Simulation summary

We ran PET-MAD-S 1.6 (machine-learned potential) on D0c Pt3Al and found that its E_f is -0.73 eV/atom. As measured, Pt3Al (P4/mbm) has a formation enthalpy of -280 kJ/mol (quoted from the de Boer 1988 and Pretorius 1991 compilations).
We ran DFT (PBEsol) on Hf2GaSi (Pmn21, orthorhombic) and found that its E_f is -0.75 eV/atom.
When SnNbVS6 (Cm, monoclinic) is calculated with rev-vdW-DF2 (remark: doubtful: it includes the strain energy of another functional's geometry), the E_f is -0.85 eV/atom.
When hexagonal palladium silicide is calculated with r2SCAN meta-GGA (remark: doubtful: it includes the strain energy of another functional's geometry), the E_f is -0.68 eV/atom. In the lab, it shows a formation enthalpy of -0.8297 eV/atom.
We ran PET-OMat-S+D3(BJ) (machine-learned potential) on K4SnI6 (Pbam, orthorhombic) and found that its E_f is -1.48 eV/atom.
When PbSn3O8 (Cmmm, orthorhombic) is calculated with PBE+D3(BJ) (remark: doubtful: it includes the strain energy of another functional's geometry), the E_f is -1.57 eV/atom.
We ran DFT (PBEsol) on InAl2As2P (P3m1, trigonal) and found that its E_f is -0.36 eV/atom.
We ran optB88-vdW on hexagonal Laves phase NbCr2 (remark: doubtful: it includes the strain energy of another functional's geometry) and found that its E_f is 0.00 eV/atom. Measurements on NbCr2 (Fd-3m) find a formation enthalpy of -5 kcal/mol, or -0.0723 eV/atom (298 K).
We ran DFT (PBE) on orthorhombic nickel germanide (remark: doubtful: it includes the strain energy of another functional's geometry) and found that its E_f is -0.30 eV/atom.
When Fe2NiC (Cc, monoclinic) is calculated with DFT (PBE) (remark: doubtful: it includes the strain energy of another functional's geometry), the E_f is 0.09 eV/atom.
When a nanosheet of MoReS4 (Pm, monoclinic) (1 layer) is calculated with PET-MAD-S 1.6 (machine-learned potential) (remark: doubtful: it includes the strain energy of another functional's geometry), the E_f is -0.68 eV/atom.
When Sn2SiGeO8 (P1) is calculated with DFT (PBEsol), the E_f is -1.79 eV/atom.